DFT results

We ran DFT-HSE06 on Ga₃Al₂As₃PSb [C2, monoclinic] and found that its mean atomic volume is 23 Å3/atom.
When Y₅Mo₂S₁₂ [C2/m, monoclinic] is calculated with DFT-PBEsol, the mean atomic volume is 22 Å3/atom.
We ran BEEF-vdW on CdHg₄Se₃S₂ [P1, triclinic] and found that its mean atomic volume is 30 Å3/atom.
When Ca₂MgO₃ [P3̄m1, trigonal] is calculated with MACE-MPA-0 (machine-learned potential), the mean atomic volume is 13 Å3/atom.
We ran DFT (LDA) on LaYGa2O6 [R32] and found that its mean atomic volume is 11 Å3/atom.
When Sr₃CaAu₆Ag₂ [F222, orthorhombic] is calculated with DFT-r2SCAN, the mean atomic volume is 25 Å3/atom.
When Sr₆TiMnSn₂O₁₄ [Amm2, orthorhombic] is calculated with DFT-PBEsol, the mean atomic volume is 13 Å3/atom.
We ran HSEsol on A15 Ta₃Au and found that its mean atomic volume is 17 Å3/atom. In experiments on Ta3Au (Pm-3n), the volume is 17.78 Å³/atom (diffraction).